At the r²SCAN+D3 level, Li₂EuGeS₄ (#121) (remark: in its own antiferromagnetic order) shows a magnetic moment of 0.00 μ_B/atom.

At the LDA level, CsCl-type RuAl shows a magnetic moment of 0.00 μ_B/atom.

At the HSE06 level, AuCu3-type YPd₃ shows a magnetic moment of 0.00 μ_B/atom.

According to PBE0, A15 Ti₃Ir has a magnetic moment of 0.04 μ_B/atom.

According to RPBE, LiNiPO₄ (#62) (remark: in its own antiferromagnetic order) has a magnetic moment of 0.00 μ_B/atom.

At the vdW-DF2 level, Cr₂₃C₆ (#225) shows a magnetic moment of 0.00 μ_B/atom.

At the B3LYP level, Ti₄Ni₂O (#227) shows a magnetic moment of 0.52 μ_B/atom.

According to LDA, tetragonal Nb₅Ge₃ has a magnetic moment of 0.00 μ_B/atom.

According to MS2, 1T-CrTe₂ has a magnetic moment of 0.85 μ_B/atom. As measured, CrTe2 (P-3m1) has a saturation moment per atom of 0.5667 μB.

According to SCAN, Th₂S₃ (#62) has a magnetic moment of 0.00 μ_B/atom.

According to HSE06, monoclinic CuF₂ (remark: in its own antiferromagnetic order) has a magnetic moment of 0.00 μ_B/atom.

According to HSE06+D3, hexagonal Mn₃Ge has a magnetic moment of 1.02 μ_B/atom. In the lab, Mn3Ge (D0_22, I4/mmm) shows a saturation moment per atom of 0.23 μB (298 K, composition Mn3.4Ge).